Computed values

## VNbSe2S2 (space group P3m1, no. 156)
DFT (LDA) results
electronic density of states near the Fermi level (within about 0.2 eV): 0.654 states/eV per atom
spin polarization near the Fermi level: -1.82 %
maximum atom-resolved spin moment: 0.597 Bohr magnetons

## Co2PtNi5 (space group P4/mmm, no. 123)
AM05 results
electronic density of states near the Fermi level (within about 0.2 eV): 1.455 states/eV per atom
spin polarization near the Fermi level: -75.38 %
maximum atom-resolved spin moment: 1.748 Bohr magnetons

## B2 CuZr, (111) biaxial strain, ε = -1.5%
DFT (PBE) results
remark: doubtful
electronic density of states near the Fermi level (within about 0.2 eV): 1.251 states/eV per atom

## FePtNi2 (space group R-3m), -1% uniaxial strain along [0001]
DFT (PBEsol) results
electronic density of states near the Fermi level (within about 0.2 eV): 1.056 states/eV per atom
mean Fermi velocity ⟨v_F⟩: 3.202 10⁵ m/s
spin polarization near the Fermi level: -63.37 %
maximum atom-resolved spin moment: 2.665 Bohr magnetons
total energy per atom referenced to zero strain: 1.229 meV/atom
stress along the uniaxial loading direction (positive for tension): -3.157 GPa

## LaIrGe3 (space group I4mm), +2% biaxial strain in the (001) plane, other dimensions held
DFT (r2SCAN) results
electronic density of states near the Fermi level (within about 0.2 eV): 0.306 states/eV per atom
total energy per atom referenced to zero strain: 11.69 meV/atom
average in-plane stress (σ_xx + σ_yy)/2 (tensile > 0): 4.698 GPa

## L12 YTl3
WC results
electronic density of states near the Fermi level (within about 0.2 eV): 0.465 states/eV per atom

## titanium trialuminide (TiAl3) (space group I4/mmm, no. 139), at the lattice parameters of HfAl3
DFT (PBEsol) results
electronic density of states near the Fermi level (within about 0.2 eV): 0.370 states/eV per atom

## rock-salt ScSb (space group Fm-3m)
DFT (PBEsol) results
electronic density of states near the Fermi level (within about 0.2 eV): 0.186 states/eV per atom
mean Fermi velocity ⟨v_F⟩: 6.572 10⁵ m/s

## TiCrCN (space group R3m, no. 160), at the lattice parameters of TiWCN
DFT (r2SCAN) results
electronic density of states near the Fermi level (within about 0.2 eV): 0.340 states/eV per atom
mean Fermi velocity ⟨v_F⟩: 3.381 10⁵ m/s
spin polarization near the Fermi level: 53.45 %
maximum atom-resolved spin moment: 2.349 Bohr magnetons

## CoNiAl2 (space group P4/mmm), -2.4% biaxial strain in the (110) plane
LAK results
electronic density of states near the Fermi level (within about 0.2 eV): 0.259 states/eV per atom
mean Fermi velocity ⟨v_F⟩: 7.111 10⁵ m/s
spin polarization near the Fermi level: 17.51 %
maximum atom-resolved spin moment: 1.167 Bohr magnetons

## ZrBrCl (space group P4/nmm)
WC results
electronic density of states near the Fermi level (within about 0.2 eV): 1.516 states/eV per atom

## Ti2WCu3 (space group P3m1), at 15 GPa
DFT (r2SCAN) results
electronic density of states near the Fermi level (within about 0.2 eV): 0.930 states/eV per atom

## rock-salt titanium(III) nitride (space group Fm-3m, no. 225), (001) biaxial strain, ε = -3%
DFT (LDA) results
electronic density of states near the Fermi level (within about 0.2 eV): 0.368 states/eV per atom
mean Fermi velocity ⟨v_F⟩: 7.794 10⁵ m/s
total energy per atom referenced to zero strain: 46.17 meV/atom
average in-plane stress (σ_xx + σ_yy)/2 (tensile > 0): -28.13 GPa

## thorium diarsenide (ThAs2) (space group P4/nmm, no. 129)
r²SCAN+SOC results
electronic density of states near the Fermi level (within about 0.2 eV): 0.330 states/eV per atom

## CsCl-type lithium auride (space group Pm-3m, no. 221)
r²SCAN+rVV10 results
electronic density of states near the Fermi level (within about 0.2 eV): 0.222 states/eV per atom

## Ni3Cu3Al2 (space group R3m, no. 160), at 3 gigapascals
DFT (PBEsol) results
electronic density of states near the Fermi level (within about 0.2 eV): 0.495 states/eV per atom

## CrNiAs (space group P-62m, no. 189), shear strain of +2.25% between the [11-20] and [1-100] directions
DFT (r2SCAN) results
electronic density of states near the Fermi level (within about 0.2 eV): 0.257 states/eV per atom
spin polarization near the Fermi level: 5.31 %
maximum atom-resolved spin moment: 3.347 Bohr magnetons
experimental value: unstrained CrNiAs (P-62m): ordered moment 1.25 μB (powder, for Cr, neutron diffraction)

## tungsten diphosphide (WP2) (space group C2/m, no. 12)
WC results
electronic density of states near the Fermi level (within about 0.2 eV): 0.288 states/eV per atom

## VNbCN (space group P4/mmm), -2.4% biaxial strain in the (001) plane
RPBE results
electronic density of states near the Fermi level (within about 0.2 eV): 0.484 states/eV per atom
mean Fermi velocity ⟨v_F⟩: 5.711 10⁵ m/s

## IrNi3Cu2Al4 (space group P3m1, no. 156)
DFT (r2SCAN) results
electronic density of states near the Fermi level (within about 0.2 eV): 0.492 states/eV per atom

## Pt2Pd2GeSi3 (space group Pm)
DFT (PBE) results
electronic density of states near the Fermi level (within about 0.2 eV): 0.263 states/eV per atom

## WReS2Se2 (space group P-6m2, no. 187), (11-20) biaxial strain, ε = +1.6%
rev-vdW-DF2 results
electronic density of states near the Fermi level (within about 0.2 eV): 0.387 states/eV per atom

## InGa2SbBi2 (space group P3m1), +0.75% biaxial strain in the (0001) plane
r²SCAN+D3(BJ) results
electronic density of states near the Fermi level (within about 0.2 eV): 0.050 states/eV per atom
total energy per atom referenced to zero strain: 1.037 meV/atom
average in-plane stress (σ_xx + σ_yy)/2 (tensile > 0): 0.690 GPa

## TaNb3N4 (space group Pmmm, no. 47)
rSCAN results
electronic density of states near the Fermi level (within about 0.2 eV): 0.417 states/eV per atom

## Ni2GeSi (space group P2_1/m, no. 11), at 7.5 gigapascals
PW91 results
electronic density of states near the Fermi level (within about 0.2 eV): 0.294 states/eV per atom

## InGaNSb (space group R3m, no. 160)
DFT (PBEsol) results
electronic density of states near the Fermi level (within about 0.2 eV): 0.229 states/eV per atom

## TaPtSe2Te2 (space group P2/m, no. 10)
optB88-vdW results
remark: doubtful: the average over energy may be far from the value at the Fermi level itself, and can even change the other way
electronic density of states near the Fermi level (within about 0.2 eV): 0.631 states/eV per atom

## Pd2GeSi (space group Pmn2_1, no. 31), +2% biaxial (100) strain at constant perpendicular cell length
vdW-DF-cx results
electronic density of states near the Fermi level (within about 0.2 eV): 0.266 states/eV per atom

## Ta3Nb3Zn4 (space group Amm2, no. 38)
DFT (r2SCAN) results
electronic density of states near the Fermi level (within about 0.2 eV): 0.815 states/eV per atom

## indium metal (In) (space group Pm-3m, no. 221)
r²SCAN+D3(BJ) results
electronic density of states near the Fermi level (within about 0.2 eV): 0.503 states/eV per atom
mean Fermi velocity ⟨v_F⟩: 14.43 10⁵ m/s

## HfIr3 (space group Pm-3m, no. 221)
DFT (PBE) results
electronic density of states near the Fermi level (within about 0.2 eV): 0.722 states/eV per atom
mean Fermi velocity ⟨v_F⟩: 4.798 10⁵ m/s

## AuCuAs (space group P4/nmm)
WC results
electronic density of states near the Fermi level (within about 0.2 eV): 0.358 states/eV per atom